Q: What does DFT (r2SCAN) give for Ba$_3$Sc$_4$O$_9$ (R-3, rhombohedral) ((11-20) in-plane biaxial strain of +3%)?
A: The lattice strain Δd/d$_0$ of the (11-20) planes is -1.644 %.

Task: estimate the LAK result for SrGa$_2$Bi (P4/mmm, tetragonal).
Answer: density of states within about 0.2 eV of the Fermi energy 0.470 states/eV per atom

Q: What does HISS+SOC give for Nb$_4$W$_3$Mo$_2$ (P-3m1, trigonal)?
A: The calculated bandgap is 0.00 eV.

Q: What does SevenNet-0 (machine-learned potential) give for W2AlGaS8 (Cm)?
A: The arithmetic mean of the Voigt and Reuss shear moduli is 30.18 GPa, the E$_{Hill}$ is 78.97 GPa, the highest Gamma-point phonon wavenumber of the calculated cell is 430.1 cm^-1, the WAlS$_4$–WGaS$_4$ mixing energy (C2/m endmembers as reference) is 0.334 meV/atom, the Voigt-Reuss-Hill Poisson ratio ν$_{VRH}$ is 0.308 and the v$_L$ (polycrystal) is 4.681 km/s.

Task: estimate the DFT (r2SCAN) result for Cs2CaI4 (I4/mmm) (-0.8% biaxial strain in the (001) plane).
Answer: lattice strain Δd/d$_0$ of the (001) planes 0.395 %

Task: estimate the DFT (r2SCAN) result for BaAl$_2$Ge$_2$O$_8$ (P-3, trigonal).
Answer: density ρ 3.794 g/cc, average distance from each atom to its closest neighbor 1.810 angstrom, unit-cell parameter a 5.407 angstrom, c-axis length 8.030 angstrom and average of the 6 shortest interatomic distances from the Ba site 2.781 angstrom

Q: What does hybrid DFT (HSE06) give for PbHfO$_3$ (R-3, rhombohedral) (remark: doubtful: it relaxed to a cell whose proportions differ from the given one's by over 8%)?
A: The calculated bandgap is 4.15 eV.
In the lab, PbHfO3 (perovskite, Pbam) shows a band gap of 3.4 eV (optical measurement).

Q: What does r2SCAN+D3(BJ)-ATM give for V$_2$Al (Cmcm, orthorhombic)?
A: The formation energy is -0.20 eV/atom.

Q: What does DFT (PBEsol) give for BaHfV$_2$O$_8$ (P-3m1, trigonal) ((10-10) in-plane biaxial strain of +1%)?
A: The calculated direct gap E$_g$,dir is 3.109 eV.

Q: What does r2SCAN+rVV10 give for CoC$_2$N$_2$S$_2$ (C2/m, monoclinic) (pressurized to 0.5 GPa)?
A: The calculated bandgap is 0.77 eV.
In experiments on CoC2N2S2 (C2/m) at ambient pressure, the band gap is 3.2 eV (powder, diffuse reflectance).

Q: What does hybrid DFT (HSE06) give for ε-Ni$_3$N ((10-10) in-plane biaxial strain of +2.4%) (remark: without LO-TO splitting)?
A: The highest optical phonon frequency at Γ is 639 cm^-1.

Q: What does DFT (r2SCAN) give for LaSeO$_3$F (P-1, triclinic) (uniaxial [001] strain of -1.5%)?
A: The lowest Γ-point phonon frequency excluding acoustic modes (imaginary reported as negative) is 30.48 cm^-1, the ⟨ε$_∞$⟩ is 2.797 and the long-wavelength index of refraction (isotropic average) is 1.672.

Task: estimate the HSE06+BSE result for ordered Ba$_{0.25}$Sr$_{0.75}$O (Pm-3m, cubic) ((001) in-plane biaxial strain of -2%).
Answer: refractive index at λ = 589 nm from the Bethe–Salpeter equation 2.013

Task: estimate the DFT (r2SCAN) result for Y$_3$HfZr$_2$P$_6$ (C2/m, monoclinic).
Answer: density of states within about 0.4 eV of the Fermi energy 0.354 states/eV per atom, highest Gamma-point phonon wavenumber of the calculated cell 350.1 cm^-1 and YHfP$_2$–YZrP$_2$ mixing energy (R-3m endmembers as reference) -0.38 meV/atom

Q: What does SevenNet-l3i5 (machine-learned potential) give for Al6IrRuFe4 (I4/mmm, no. 139)?
A: The arithmetic mean of the Voigt and Reuss shear moduli is 98.40 GPa, the E$_{Hill}$ is 256.1 GPa, the highest Gamma-point phonon wavenumber of the calculated cell is 391.7 cm^-1, the Voigt-Reuss-Hill Poisson ratio ν$_{VRH}$ is 0.301, the v$_L$ (polycrystal) is 6.735 km/s and the transverse wave speed c$_T$ in a polycrystalline solid is 3.593 km/s.

Task: estimate the r2SCAN+D3(BJ)-ATM result for MgCd$_2$Zn$_3$S$_6$ (P3m1, trigonal).
Answer: hole effective mass (harmonic mean over directions) 0.618 m0

Task: estimate the PET-OMat-S (machine-learned potential) result for B$_3$As$_2$Sb (I-4m2, tetragonal).
Answer: average κ$_L$ at room temperature 255.5 W/(m·K), κ$_L$ (⊥ c, 300 K) 313.3 W/(m·K) and direction-averaged lattice contribution to the thermal conductivity at room temperature with every element isotopically pure 305.7 W/(m·K)

Q: What does DFT-LDA give for KSrIrH$_6$ (F-43m, cubic) (remark: without LO-TO splitting)?
A: The highest optical phonon frequency at Γ is 2041 cm^-1.

Q: What does hybrid DFT (HSE06) give for Ni$_2$Cu (P-3m1, trigonal)?
A: The calculated bandgap is 0.00 eV.

Task: estimate the WC result for MgNi$_2$Al (P4/mmm, tetragonal) (ε = +2.25% along [110], all other strain components zero).
Answer: density of states within about 0.2 eV of the Fermi energy 0.545 states/eV per atom and avg. Fermi velocity v$_F$ 4.928 10⁵ m/s

Task: estimate the SevenNet-0 (machine-learned potential) result for MgInBr$_2$Cl (P4/mmm, tetragonal) (ε = +3% along [110], all other strain components zero).
Answer: E$_{strained}$ − E$_{unstrained}$ 3.116 meV/atom and σ (uniaxial, tension positive) 1.131 GPa

Task: estimate the PET-OMat-S (machine-learned potential) result for Li2MgHgN2 (R3m).
Answer: incompressibility 84 GPa

Task: estimate the DFT (PBEsol) result for ordered MgS$_{0.5}$Se$_{0.25}$Te$_{0.25}$ (Cm, monoclinic) (remark: without LO-TO splitting).
Answer: highest optical phonon frequency at Γ 327 cm^-1

Q: What does DFT (r2SCAN) give for ScRuRh$_2$B (P4/mmm, tetragonal)?
A: The ρ$_{ph}$(300 K) in the ab plane is 21.00 μΩ-cm, the phonon-limited electrical resistivity ρ$_c$ at room temperature is 13.44 μΩ-cm, the dimensionless electron–phonon coupling λ$_{el}$-ph is 0.277 and the electron mean free path λ (300 K) is 9.672 nm.

Task: estimate the DFT (r2SCAN) result for GaIn$_3$BAs$_5$ (Cm, monoclinic).
Answer: average distance d$_{avg}$ from B to the 4 nearest atoms 2.205 angstrom and average distance d$_{avg}$ from In to the 4 nearest atoms 2.623 angstrom

Q: What does DFT (PBEsol) give for Sr$_3$Ti$_2$PbO$_9$ (P-3m1, trigonal)?
A: The V/N is 12.8 Å^3/atom.

Q: What does DFT (PBEsol) give for Rb$_2$Ag$_2$TiSe$_4$ (C222, orthorhombic) (remark: without LO-TO splitting)?
A: The highest optical phonon frequency at Γ is 323 cm^-1.

Q: What does HSE12s give for ordered ZnSn$_{0.75}$Ge$_{0.25}$N$_2$ (P1, triclinic) (pressurized to 15 GPa)?
A: The calculated bandgap is 2.37 eV.

Q: What does hybrid DFT (HSE06) give for Pb$_2$ScNbO$_6$ (R-3, rhombohedral)?
A: The density ρ is 8.110 g/cc, the average distance from each atom to its closest neighbor is 2.116 angstrom, the unit-cell parameter a is 5.745 angstrom, the c-axis length is 13.93 angstrom and the average of the 3 shortest interatomic distances from the Pb site is 2.578 angstrom.

Q: What does optB88-vdW give for cubic LuH$_2$?
A: The V/N is 10.4 Å^3/atom.
In experiments on it, the volume is 10.62 Å³/atom (diffraction).

Q: What does optB86b-vdW give for NbMoCN (R3m) (at 5 GPa)?
A: The density of states within about 0.2 eV of the Fermi energy is 0.423 states/eV per atom and the avg. Fermi velocity v$_F$ is 4.879 10⁵ m/s.

Task: estimate the hybrid DFT (HSE06) result for Sr$_8$RuIr$_3$ (Pm-3m, cubic).
Answer: density of states within about 0.4 eV of the Fermi energy 0.602 states/eV per atom, arithmetic mean of the Voigt and Reuss shear moduli 14.51 GPa, E$_{Hill}$ 38.60 GPa, highest Gamma-point phonon wavenumber of the calculated cell 153.2 cm^-1, Voigt-Reuss-Hill Poisson ratio ν$_{VRH}$ 0.330 and v$_L$ (polycrystal) 3.082 km/s